Simulation summary

Ge1 Si1 Ti1(100) surface in Fdd2, 6.2 Å thick film / PW91 (remark: doubtful: it includes the strain energy of another functional's geometry) / E_surf: 1.73 J m⁻²
ordered Hf0.5Ti0.5O2(100) surface in I-4m2, 5.8 Å thick film / PBE+U (remark: doubtful: the cells may differ in a second way, such as a distortion that only some of them made, so their differences needn't come from the stated change) / theoretical energy band gap: 2.76 eV [experimental value: Hf0.5Ti0.5O2 (orthorhombic, Pbcn): optical gap = 3.42 eV (film, annealed, indirect allowed transition, XPS Hf:Ti 0.38:0.62, optical absorption)]
MoSi4C5 in P3m1, neutral Mo vacancy, 40-atom cell, from the pure elements / PET-OMat-S (machine-learned potential) / defect formation enthalpy ΔH_f: 2.65 eV
beta-germanium nitride(0001) surface, 4.7 Å thick film / HSE06@PBE / theoretical lowest direct band-gap energy E_dir: 1.272 eV
Ba2ZrRuO6 in P4/mmm, Ca substituting for Ba, 1 in 8 / r²SCAN+rVV10 / mean density of states in a window of roughly ±0.4 eV centred on E_F: 0.206 states/eV per atom / spin polarisation of the electronic states near the Fermi level: -78.24 % / net spin magnetisation per cell: 8.406 μB / largest local spin magnetic moment μ_spin: 1.169 μB
antimony triselenide in Pnma, two-dimensional (2D) nanosheet, 1L / PBE+D3(BJ) / ionization potential (IP): 5.17 eV [experimental value: Sb2Se3 (orthorhombic, Pbnm setting, Pnma): ionisation energy = 5.13 eV ((100) face, XPS valence band edge and secondary electron cut-off)]
ordered In0.75Ga0.25P in Amm2, titanium dopant on an indium site (site 2 of 2), 1 in every 12 substituted / r²SCAN / net spin magnetisation per cell: 1 μB / largest local spin magnetic moment μ_spin: 0.663 μB
costibite cobalt antimony sulfide, iron dopant on a cobalt site, 1 in every 8 substituted / r²SCAN (remark: doubtful) / mean density of states in a window of roughly ±0.4 eV centred on E_F: 0.194 states/eV per atom
Fe1 Ge1 Ir2 Ni4 in Pmmm, at a (100) biaxial strain of -0.5%, indices referred to the ordered structure's axes / PBE / a-axis length: 3.743 Å / length of lattice vector b: 5.112 Å / lattice constant c: 5.157 Å
Al1 As2 Cu1 Li2(11-20) surface in R3m, 6.2 Å thick film / PBEsol / E_surf: 0.57 J m⁻²
Cu1 O2 Sn1 in P4mm / PBE+D3(BJ) / formation energy from the elements: -0.79 eV/atom
Ag2 O2 Sr1 in I4_1/amd / MACE-MPA-0 (machine-learned potential) / elastic stiffness c11: 76.79 GPa / elastic stiffness c12: 31.13 GPa / elastic stiffness c13: 55.64 GPa / elastic stiffness c33: 175.2 GPa / elastic stiffness c44: -42.33 GPa / largest normal-mode wavenumber at the simulation cell's Brillouin-zone center: 514.2 1/cm
ordered In0.2Al0.8P0.5Sb0.5 in Cm / r²SCAN / a-axis length: 21.73 Å / length of lattice vector b: 4.161 Å / lattice constant c: 11.76 Å / theoretical density: 3.926 g/cc / mean NN distance: 2.472 Å / β (conventional cell): 105.8 deg
Hf3 Ru2 in P-3, cobalt dopant on a ruthenium site (8-fold site), 1 in every 12 substituted / r²SCAN / mean density of states in a window of roughly ±0.4 eV centred on E_F: 0.761 states/eV per atom
cubic cesium hexabromostannate / HSE06@PBE / theoretical largest spacing between adjacent energy levels near the Fermi level: 2.425 eV / theoretical occupied-unoccupied gap: 2.370 eV
spinel ZnCr2S4 in Fd-3m / PBEsol / net spin moment: 0.86 μB per atom [experimental value: saturation moment per atom = 0.8571 μB (single crystal, in a saturating field, 1.5 K, pulsed-field magnetisation)]
rock-salt titanium carbide, neutral native carbon interstitial, titanium-rich, 32 atoms/cell / r²SCAN (remark: doubtful: it includes the strain energy of another functional's geometry) / defect formation enthalpy ΔH_f: 5.73 eV
Pt3 Rb2 S4 in Fmmm / PBEsol / a-axis length: 6.381 Å / length of lattice vector b: 10.85 Å / lattice constant c: 12.83 Å [experimental value: a = 6.39, b = 10.84, c = 13.3 Å (diffraction, on the paper's own axes)]
ordered ZnS0.6Se0.4 in Cm / r²SCAN / volume per atom: 20.8 A^3/atom
Pd1 Pt1 Si2 in Pmn2_1, neutral native silicon interstitial, 32-atom simulation cell / PBE / mean density of states in a window of roughly ±0.4 eV centred on E_F: 0.315 states/eV per atom
Sc2InN3 in P-3m1, Ge substituting for In, under +3% of biaxial strain in the (0001) plane ({111} on the underlying cubic axes), 1 in 4 / r²SCAN (remark: doubtful: the cell isn't fully relaxed) / theoretical largest spacing between adjacent energy levels near the Fermi level: 0.969 eV / theoretical occupied-unoccupied gap: 0.000 eV
Al4 Cu1 Ru1(11-20) surface in R-3m, 6.1 Å thick film / LDA / workfunction: 4.58 eV
C1 N2 Ti3 in P-3m1, neutral nitrogen-site vacancy, 24-atom host supercell, chemical potentials taken from the elemental phases / MACE-MPA-0 (machine-learned potential) / defect formation enthalpy ΔH_f: 3.03 eV
CsCl-type ScAl, zirconium dopant on a scandium site, 1 in every 16 substituted / r²SCAN / mean density of states in a window of roughly ±0.4 eV centred on E_F: 0.473 states/eV per atom
Ba1 Pb3(0001) surface in R-3m, 5.7 Å thick film / r²SCAN / theoretical energy band gap: 0.00 eV [experimental value: bulk Ba1 Pb3 (R-3m): band gap = 0 eV (a metal, no gap)]
ordered Hf0.5Zr0.5O2(001) surface in P2_1, 15.6 Å thick film / PBEsol / mean NN distance: 2.047 Å / distance between the top and bottom atomic planes of the slab: 14.88 Å / shortest interatomic distance: 1.919 Å
ordered Ge0.5Si0.5O2(010) surface in Cmmm, 6.1 Å thick film / LDA / ionization potential (IP): 8.12 eV
nevskite (BiSe) in P-3m1, N substituting for Se (site 1 of 3), 1 in 18 / LDA (remark: doubtful: it includes the strain energy of another functional's geometry) / energy of substitution: 1.98 eV
Au1 Zr2(001) surface in I4/mmm, 5.7 Å thick film / LDA (VWN) / mean density of states in a window of roughly ±0.2 eV centred on E_F: 1.786 states/eV per atom
ordered Ta0.5Nb0.5N(11-20) surface in P-6m2, 7.3 Å thick film / PBEsol / E_surf: 3.32 J m⁻²
As1 In3 P2 in P3m1, neutral native indium interstitial, 24-atom host supercell, chemical potentials taken from the elemental phases / MACE-MPA-0+D3(BJ) (machine-learned potential) / defect formation enthalpy ΔH_f: 2.54 eV
Zr4O4TeS3 in R3 / PBE / theoretical energy band gap: 1.93 eV